Calculated properties

| Compound | Space group | Case | measured | Functional | Remark | Result |
|---|---|---|---|---|---|---|
| tetragonal Li$_{4}$HfS$_{4}$ (lithium hafnium sulfide) | I$\bar{4}$2m | - | - | r²SCAN | - | mean atomic volume 22.0 Å^3/atom |
| monoclinic Cd$_{2}$HgZnS$_{4}$ (cadmium mercury zinc sulfide) | Pm | +1.5% biaxial strain in the (001) plane | - | r²SCAN | - | electron effective mass m* 0.13 m_e |
| cubic TaRu$_{7}$ intermetallic | Fm$\bar{3}$m | - | - | mBEEF | - | density of states within about 0.2 eV of the Fermi energy 0.863 states/eV per atom |
| triclinic Be$_{2}$SnPbPAs$_{3}$ | P1 | - | - | HSE | - | calculated E$_{g}$^dir 0.916 eV |
| calcium ferrite-type CaAl$_{2}$O$_{4}$ | - | +3% biaxial strain in the (001) plane | unstrained CaAl2O4 (P21/c): volume 12.76 Å³/atom (diffraction) | PET-OMat-S (machine-learned potential) | - | mean atomic volume 10.1 Å^3/atom |
| tetragonal MnPtCo$_{2}$ intermetallic | P4/mmm | - | - | SevenNet-l3i5 (machine-learned potential) | - | Hill-averaged shear modulus G$_{H}$ 85.51 GPa; VRH Young's modulus 214.3 GPa; second-order elastic constant C$_{11}$ 248.8 GPa; second-order elastic constant C$_{12}$ 174.8 GPa; second-order elastic constant C$_{13}$ 86.36 GPa; second-order elastic constant C$_{33}$ 173.3 GPa |
| Hf4FeGa | P4/mcc | - | - | LDA | - | density of states within about 0.4 eV of the Fermi energy 1.102 states/eV per atom |
| monoclinic La$_{2}$Mn$_{2}$CGa$_{2}$ | C2/m | - | - | AM05 | - | density of states within about 0.2 eV of the Fermi energy 0.877 states/eV per atom; spin polarization near the Fermi level -42.96 %; largest local magnetic moment (spin contribution) 1.624 μB |
| rhombohedral Te$_{2}$Se | R3m | -1.2% biaxial strain in the (0001) plane | - | HSE06+D3 | - | mean atomic volume 30.2 Å^3/atom |
| trigonal Ni$_{2}$Pd$_{4}$Au$_{3}$In$_{3}$ intermetallic | P3m1 | - | - | GGA-PBEsol | - | enthalpy of formation -0.24 eV/atom |
| orthorhombic B$_{3}$AlNP$_{3}$ | Amm2 | - | - | SevenNet-0 (machine-learned potential) | - | bulk elastic modulus 142 GPa |
| rhombohedral NaBi$_{2}$TaO$_{6}$ (sodium bismuth tantalum oxide) | R3 | R3 order with 100% unlike pairs | - | GGA-PBEsol | - | mean atomic volume 14.2 Å^3/atom |
| K2VCl5Br | I4mm | on the lattice of Tl2VCl5Br | - | vdW-DF2 | - | net magnetic moment μ 0.11 μB/atom |
| orthorhombic Fe$_{3}$B (iron boride) | Pnma | +1.5% uniaxial strain along [001] | - | EV93 | - | calculated energy band gap 0.00 eV |
| monoclinic TaW$_{3}$C$_{2}$N$_{2}$ | Cm | +0.8% uniaxial strain along [001] | - | GGA-PBEsol | - | density of states within about 0.2 eV of the Fermi energy 0.224 states/eV per atom; strain energy 1.286 meV per atom; σ (uniaxial, tension positive) 5.015 GPa |
| tetragonal Co$_{3}$Ru$_{2}$ intermetallic | P4/mmm | - | - | GGA-PBEsol | - | density of states within about 0.2 eV of the Fermi energy 1.391 states/eV per atom; spin polarization near the Fermi level -4.43 %; Hill-averaged shear modulus G$_{H}$ 163.1 GPa; VRH Young's modulus 409.4 GPa; second-order elastic constant C$_{11}$ 499.1 GPa; second-order elastic constant C$_{12}$ 131.8 GPa |
| rhombohedral TaMoNiAl$_{9}$ intermetallic | R3 | at 5 GPa | - | r²SCAN | - | mean atomic volume 14.5 Å^3/atom |
| orthorhombic SnSSe | Ima2 | Ima2 order with 57% unlike pairs | - | PBEsol+D3(BJ) | - | mean atomic volume 27.4 Å^3/atom |
| trigonal Sn$_{2}$PtS$_{3}$Se$_{3}$ | P3m1 | +1.6% biaxial strain in the (0001) plane, other dimensions held | - | rev-vdW-DF2 | - | strain energy 5.711 meV per atom; mean biaxial stress (tension positive) 2.494 GPa |
| trigonal TlSnSbBr$_{6}$ | P312 | - | - | PET-OMAD-S (machine-learned potential) | without LO-TO splitting | highest-frequency Γ mode without LO–TO splitting 157 1/cm |
| monoclinic BaAg$_{2}$IrF$_{8}$ (barium silver iridium fluoride) | P2/m | +4.5% biaxial strain in the (100) plane | - | r²SCAN | - | net magnetic moment μ 0.08 μB/atom |
| Mn5Ga | Cmmm | - | - | GGA-PBEsol | without LO-TO splitting | highest-frequency Γ mode without LO–TO splitting 320 1/cm |
| monoclinic CoNi$_{2}$Cu$_{3}$Al$_{6}$ intermetallic | Pm | - | - | MACE-MPA-0 (machine-learned potential) | - | mean atomic volume 12.4 Å^3/atom |
| Ti4Co2AgIn4 | P2/m | +2.4% biaxial strain in the (001) plane, other dimensions held | - | GGA-PBEsol | - | strain energy 13.52 meV per atom; mean biaxial stress (tension positive) 5.074 GPa |
| tetragonal Pb$_{3}$Fe$_{2}$O$_{4}$Cl$_{2}$ | I4/mmm | - | - | GGA-PBEsol | - | lowest zone-center optical phonon frequency (negative if imaginary) 37.92 1/cm |
| monoclinic ZrNbSn$_{2}$S$_{8}$ (zirconium niobium tin sulfide) | Pm | - | - | HSE06+D3(BJ) | doubtful: it includes the strain energy of another functional's geometry | enthalpy of formation -0.97 eV/atom |
| monoclinic XeC$_{2}$O$_{4}$F$_{2}$ | C2/m | -4.5% biaxial strain in the (100) plane | - | r²SCAN+D3(BJ) | - | electron effective mass m* 2.27 m_e |
| monoclinic C$_{4}$O$_{2}$Se$_{4}$ | P2$_{1}$/c | - | - | MACE-MPA-0+D3(BJ) (machine-learned potential) | doubtful: it relaxed to a cell whose proportions differ from the given one's by over 8% | Hill-averaged shear modulus G$_{H}$ 6.31 GPa; VRH Young's modulus 16.79 GPa; isotropic Poisson ratio (VRH) 0.331 |
| orthorhombic CuHg$_{2}$AlTe$_{4}$ (copper mercury aluminum telluride) | Pmn2$_{1}$ | -3% uniaxial strain along [100] | - | EV93 | - | threshold energy for strong absorption (10 per micrometer) 1.744 eV; 589 nm reflectivity 38.42 %; real part of the complex refractive index at 589 nm 3.824; imaginary part of the refractive index at 589 nm 1.253; real part of the complex refractive index at 193 nm 1.484; imaginary part of the refractive index at 193 nm 2.113 |
| trigonal Cu$_{2}$Al$_{3}$ intermetallic | P$\bar{3}$m1 | +1.6% uniaxial strain along [1-100] | unstrained Cu2Al3 (P-3m1): a = 4.106, c = 5.094 Å (powder) | r²SCAN | - | cell length a 4.140 Å; lattice parameter c 4.984 Å; crystal density 4.726 g/cm3; average nearest-neighbor distance 2.456 Å; minimum first-shell coordination distance d$_{min}$ of Al 2.444 Å; longest Al bond length in the first coordination shell 3.005 Å |
| tetragonal BaZnGa$_{2}$Cd intermetallic | I$\bar{4}$m2 | - | - | SOGGA | - | enthalpy of formation -0.34 eV/atom |
| rhombohedral AgCu$_{2}$Al$_{4}$ intermetallic | R$\bar{3}$m | - | - | GGA-PBEsol | - | calculated energy band gap 0.00 eV |